DFT results

## Ca2Au2Pb (P4/mbm, no. 127)
DFT-r2SCAN results
density: 9.09 g/cm³
energy above competing phases: -20 meV/atom
cohesive energy: 3.53 eV/atom
states at Fermi level: 0.39 per eV per atom

## Ag2Be9S10 (P-4m2)
DFT-r2SCAN results
formation energy: -1.01 eV per atom

## Ca2AlGeO6 (P21/c, no. 14)
r2SCAN+rVV10 results
plasma frequency along a: 2.00 eV
plasma frequency along b: 2.09 eV
plasma frequency along c: 1.99 eV
highest plasma frequency of any direction: 2.09 eV

## Ca2Cu9Zn8 (R-3m, no. 166)
DFT-r2SCAN results
calculated band gap: 0.00 eV

## CaSn(OH)2S2 (P-3m1)
r2SCAN+rVV10 results
net magnetic moment: 0.00 μB per atom

## Ir3AlSi3 (P41212)
DFT-HSE06 results
calculated band gap: 0.66 eV

## YAsO3 (C2/c, no. 15)
r2SCAN+rVV10 results
bulk modulus: 107 GPa

## GeNbCl8 (Cmmm)
the Bethe-Salpeter equation (on r2SCAN's bands) results
binding energy of the lowest singlet exciton by the Bethe-Salpeter equation: 1.684 eV
separation of the lowest singlet from the first that isn't dark: 1684 meV
height of the lowest singlet exciton above the lowest triplet: 393.6 meV

## Ca2ScNbSi2O10 (P-1, no. 2)
PBE0 results
calculated least direct gap: 5.83 eV
calculated band gap with spin-orbit coupling: 5.80 eV
density: 3.68 g/cm³
energy above competing phases: 15 meV/atom

## MgMnO2 (R-3m), temperature: 300, grain: 20
r2SCAN+U results
remark: without scattering by spins
lattice thermal conductivity in its best direction at 300 K by the Boltzmann equation in r2SCAN+U: 13.33 W/(m K)
mean lattice thermal conductivity with one isotope of each element at 300 K by the Boltzmann equation in r2SCAN+U: 12.97 W/(m K)
lattice thermal conductivity along a at 300 K by the Boltzmann equation in r2SCAN+U: 13.33 W/(m K)
lattice thermal conductivity along b at 300 K by the Boltzmann equation in r2SCAN+U: 13.33 W/(m K)
lattice thermal conductivity along c at 300 K by the Boltzmann equation in r2SCAN+U: 11.68 W/(m K)

## ZrNb2N (P4/nmm)
DFT-r2SCAN results
net magnetic moment: 0.00 μB per atom

## TiNbO3N (P21, no. 4)
r2SCAN with the gap of HSE06, with independent particles results
film's extinction coefficient k at 532 nm: 0.00
film's refractive index n at 532 nm: 2.85

## hexagonal YAlO3 (P63/mmc, no. 194)
DFT-r2SCAN results
density: 4.63 g/cm³
energy above competing phases: 113 meV/atom
cohesive energy: 6.77 eV/atom
experiment: YAlO3 (perovskite, Pnma): density 5.37 g/cm³ (single crystal)

## (20-23)-oriented HfBeSi surface (P63/mmc, no. 194)
DFT-r2SCAN results
surface energy: 2.24 J/m²

## Sc2TeS2 (Immm, no. 71), temperature: 300, bands: hse06, carriers: electrons, doping: 19
perturbation theory (r2SCAN) results
electronic permittivity, as AMSET was given it: 8.9

## AlBO3 (C2/m), temperature: 300
Boltzmann equation in r2SCAN results
mean lattice thermal conductivity in r2SCAN at 300 K: 45.0 W/(m K)
lattice thermal conductivity in its worst direction at 300 K by the Boltzmann equation in r2SCAN: 23.71 W/(m K)
ratio of the best direction's lattice thermal conductivity to the worst's at 300 K by the Boltzmann equation in r2SCAN: 2.37
mean width of the phonons, as a share of their frequency, at 300 K by the Boltzmann equation in r2SCAN: 0.70 %
share of the lattice thermal conductivity that is tunnelling between modes at 300 K by the Boltzmann equation in r2SCAN: 1.00 %

## Ni2MnS3 (R-3c, no. 167)
r2SCAN with the gap of HSE06, with independent particles results
film's extinction coefficient k at 193 nm: 1.35
film's refractive index n at 193 nm: 2.37

## HfNb2Te9 (P21/m), wavelength: 633, thickness: 10
DFT-r2SCAN results
yellowness b*: -5
chroma C*: 5
share of sunlight that a flat surface absorbs: 54 %
transmittance of daylight through a film 10 nm thick: 36 %
width of the hyperbolic range of photon energy: 0.48 eV
contrast of the reflectance between polarisations at 633 nm: 15 points

## Li2CuAgH4 (I-42m, no. 121)
DFT-HSE06 results
calculated least direct gap: 2.65 eV
calculated band gap with spin-orbit coupling: 1.60 eV
density: 4.13 g/cm³
energy above competing phases: 61 meV/atom

## GaSe (Pnnm, no. 58)
DFT-HSE06 results
calculated least direct gap: 2.16 eV
calculated band gap with spin-orbit coupling: 1.72 eV
experiment: GaSe (phase not stated): smallest direct gap 2.11 eV (77 K, at zone centre, electroreflectance), band gap 2.09 eV (298 K)

## galena (PbS)
r2SCAN+rVV10 results
mean electron effective mass: 0.19 electron masses
experiment: electron mass 0.16 m_e (300 K, n-type, 1-17e17 cm-3, apparent Faraday mass assuming spherical energy surfaces, Faraday rotation)

## MnSnGeO6 (P42nm, no. 102)
r2SCAN+U results
bulk modulus: 231 GPa

## bixbyite-type Al2O3
DFT-HSE06 results
volume: 8.7 Å³ per atom
experiment: Al2O3 (R-3c): volume 8.47 Å³/atom (diffraction)

## (10-10)-oriented WB3 surface (P-3m1, no. 164)
DFT-r2SCAN results
work function: 4.96 eV

## AgScSe2 (R-3m, no. 166)
r2SCAN+rVV10 results
shear modulus: 20 GPa
Young's modulus: 55 GPa

## AlAsO4 (I41md)
r2SCAN, at 300 K with vibrations results
volume at 300 K with vibrations by r2SCAN: 9.07 Å³ per atom
experiment: AlAsO4 (P3121): volume 13.68 Å³/atom (diffraction)

## Cu3AsS3 (P213, no. 198)
DFT-r2SCAN results
volume: 19.3 Å³ per atom

## (211)-oriented OsIr3Al4 surface (Im-3m, no. 229)
DFT-PBEsol results
work function: 4.86 eV

## SrBe(CN2)2 (I4/mcm, no. 140)
r2SCANh results
static dielectric constant: 8.2

## PdPt3Th2Se8 (P-1, no. 2)
r2SCAN+rVV10 results
calculated band gap: 0.78 eV

## YBi3O6 (Ia-3, no. 206)
DFT-r2SCAN results
shear modulus: 15 GPa
Young's modulus: 45 GPa

## RbNa(N3)2 (Pnma)
HSE06, on the structure from r2SCAN+rVV10, of the electrons alone, at long wavelengths results
birefringence in HSE06: 0.362
refractive index in HSE06: 1.476